Computed values

GGA-PBE gives a (11-20) slab of trigonal Al1 Ga1 N2 (No. 156) (4.7 Å film) an EA of 3.80 eV.

GGA-PBE predicts that ReSTe (F-43m) has a cell parameter a of 10.16 Å, a ρ_calc of 8.757 g/cm³, an average nearest-neighbor distance ⟨d_NN⟩ of 2.505 Å and a shortest interatomic distance d_min of 2.346 Å. In the lab, it shows a = 10.044 Å (296 K, diffraction).

GGA-PBE predicts that a (111) slab of cubic Ir3 Mo1 (No. 221) (11.1 Å film) has a N(E) within ~0.2 eV of E_F of 0.694 states/eV per atom.

GGA-PBE gives tetragonal SiSe2 (silicon(IV) selenide) (No. 122) a c44 of 22.15 GPa, a ν_H of 0.204, a polycrystalline longitudinal sound velocity of 3.205 km s⁻¹, an aggregate shear-wave velocity V_S of 1.954 km s⁻¹ and a Debye temperature (elastic) of 213.1 K.

GGA-PBE gives the (001) surface of Mg4ZnO5 (Immm) (14.8 Å film) (remark: doubtful: it includes the strain energy of another functional's geometry) a specific surface energy of 2.14 J m-2.

GGA-PBE gives orthorhombic Mo1 Ti1 (No. 65) a N(E) within ~0.2 eV of E_F of 1.075 states/eV per atom and a mean Fermi velocity ⟨v_F⟩ of 4.943 10⁵ m/s.

GGA-PBE gives monoclinic Fe1 Ni6 Os1 (No. 12) a cell parameter a of 8.049 Å, a lattice constant b of 3.554 Å and a c lattice constant of 7.118 Å.

GGA-PBEsol gives the neutral hafnium vacancy in a sheet of HfS2 (hafnium(IV) sulfide) (36-atom cell) a calculated widest gap in the density of states around E_F of 0.481 eV and a calculated ε(lowest unoccupied) − ε(highest occupied) of 0.060 eV.

vdW-DF-cx predicts that a substitutional niobium impurity at the zirconium site in tetragonal Ba2 O6 Sn1 Zr1 (No. 123) (1 in 4) (remark: doubtful) has a calculated widest gap in the density of states around E_F of 1.775 eV. As measured, undoped BaZr0.5Sn0.5O3 (alloy, Pm-3m) has a band gap of 4.2 eV (UV-vis diffuse reflectance at room temperature).

vdW-DF-cx predicts that Pb substituting for Bi in a sheet of BiSbS3 (1 in 4) (remark: doubtful: the moment doesn't fit the electron count, so bands are partly filled on this k-mesh) has a total spin magnetic moment of the cell of 0.778 μB and a highest spin magnetic moment among all atomic sites of 0.088 μB.

rev-vdW-DF2 gives hexagonal SiC (carborundum) (No. 187) a cell parameter a of 3.097 Å and a c lattice constant of 6.645 Å.

DFT-LDA predicts that neutral antisite sulfur on the molybdenum sublattice (next to 3 S and 3 Se) in trigonal Mo2 S1 Se3 (No. 164) (36-atom cell) has a total spin magnetic moment of the cell of 0.000 μB and a highest spin magnetic moment among all atomic sites of 0.000 μB.

GGA-PBEsol gives a (100) slab of orthorhombic As1 In1 Pd2 (No. 31) (3.5 Å film) a work function φ of 4.30 eV.

PW91 gives a (100) slab of tetragonal Ba1 O4 Ru1 Sr1 (No. 107) (7.8 Å film) (remark: doubtful: it includes the strain energy of another functional's geometry) a specific surface energy of 0.95 J m-2.

DFT-LDA gives a (010) slab of orthorhombic Ni1 Pd1 Si2 (No. 31) (5.3 Å film) (remark: doubtful) a N(E) within ~0.2 eV of E_F of 0.681 states/eV per atom.

PET-OMAD-S (machine-learned potential) gives hexagonal ZrN (zirconium(III) nitride) (No. 194) a heat of formation of -1.60 eV per atom. In experiments on ZrN (Fm-3m), the formation enthalpy is -87 kcal/mol (298 K).

DFT-LDA gives the neutral sulfur vacancy (site 4 of 4) in monoclinic S5 Se2 Sn4 Te1 (No. 8) (24-atom cell, from the pure elements) (remark: doubtful: it includes the strain energy of another functional's geometry) a defect formation enthalpy ΔH_f of 1.57 eV.

GGA-PBE gives orthorhombic As1 Nb6 P5 (No. 44) a calculated VBM–CBM gap of 0.00 eV.

r²SCAN predicts that the neutral carbon vacancy (site 5 of 8) in monoclinic C8 Si7 Sn1 (No. 8) (32-atom cell) has an average outward movement of the atoms coordinating the defect site of 0.080 Å and a maximum atomic displacement in the host lattice of 0.103 Å.

r²SCAN gives a (110) slab of tetragonal Fe3 Ni2 (No. 139) (7.1 Å film) (remark: doubtful: it includes the strain energy of another functional's geometry) a specific surface energy of 2.53 J m-2.

rVV10 predicts that Bi substituting for Te in Ge4S2SeTe (Pm) (1 in 4) has a substitutional energy of 1.09 eV.

PET-MAD-S 1.6 (machine-learned potential) predicts that a (001) slab of rock-salt calcium monoselenide (No. 225) (8.8 Å film) has a specific surface energy of 0.44 J m-2.

WC gives a (110) slab of orthorhombic Si4 Ta1 Ti1 (No. 22) (8.3 Å film) a N(E) within ~0.2 eV of E_F of 0.551 states/eV per atom.

WC predicts that a (010) slab of monoclinic Ge2 Se1 Te1 (No. 8) (12.1 Å film) (remark: doubtful: it includes the strain energy of another functional's geometry) has a specific surface energy of 0.46 J m-2.

PET-OMAD-S (machine-learned potential) predicts that a (100) slab of orthorhombic Hg1 Mg1 Te3 Zn1 (No. 44) (11.2 Å film) has a specific surface energy of 0.26 J m-2.

GGA-PBE predicts that a (11-20) slab of trigonal C2 Pb1 Si1 (No. 156) (3.4 Å film) has a specific surface energy of 0.81 J m-2.

GGA-PBE gives trigonal Al1 Cu1 Ni1 (No. 156) a cell parameter a of 2.685 Å and a c lattice constant of 6.040 Å.

GGA-PBEsol gives a (110) slab of orthorhombic Al1 Ga1 In1 P3 (No. 20) (15.9 Å film) an ionization potential of 5.13 eV.

GGA-PBE gives the (001) surface of anatase HfO2 (I41/amd) (7.9 Å film) a specific surface energy of 1.22 J m-2.

r²SCAN gives the neutral hafnium vacancy (next to 3 C and 3 N) in rhombohedral C1 Hf4 N3 (No. 166) (32-atom cell, from the pure elements) a defect formation enthalpy ΔH_f of 4.54 eV.

GGA-PBEsol gives a (11-20) slab of rhombohedral Ge1 Se1 Sn1 Te1 (No. 160) (6.3 Å film) a calculated smallest direct gap of 0.578 eV.

SevenNet-0 (machine-learned potential) gives a (0001) slab of hcp cobalt metal (No. 194) (14.1 Å film) a specific surface energy of 1.84 J m-2. As measured, Co (β (HCP), P63/mmc) has a mean surface energy of 2.1 J/m².